Formula & Symmetry & Case & experiment & Functional & Remark & Result \\
\hline
trigonal Zn2Cd2Se3Te & #156 & - & - & DFT (PBEsol) & without LO-TO splitting & maximum zone-center phonon frequency (no LO-TO splitting) 224 cm-1 \\
InAl2GaO6 & R3 & +3% biaxial strain in the (0001) plane & - & hybrid DFT (HSE06) & - & theoretical minimum direct energy gap 4.106 eV \\
monoclinic MgHg2ZnSe4 & #5 & - & - & DFT (PBE) & doubtful: it includes the strain energy of another functional's geometry & energy per atom referenced to the Pmm2 atomic arrangement 0.072 meV per atom \\
PbCdSSe & R3m & -1.5% biaxial strain in the (0001) plane & - & vdW-DF-C09 & doubtful & effective mass of electrons 0.29 mₑ \\
rock-salt CaS & - & +2.25% shear, axes [110] and [001] & - & DFT (PBE) & - & average nearest-neighbor distance 2.859 Å; min. Ca–1NN distance 2.859 Å; largest Ca–ligand distance in the first coordination shell 2.859 Å \\
geikielite (MgTiO3) & #148 & uniaxial strain ∥ [11-20]: -1% & unstrained MgTiO3 (R-3): band gap = 3.7 eV (298 K) & DFT (PBE) & - & theoretical electronic band gap 3.6 eV \\
cubic K2RbScCl6 & #225 & - & - & PET-MAD-S 1.6 (machine-learned potential) & - & V/N 33 Å^3/atom \\
rutile-type ZrO2 & - & - & ZrO2 (P21/c): volume = 11.72 Å³/atom (diffraction) & DFT (PBEsol) & - & V/N 13 Å^3/atom \\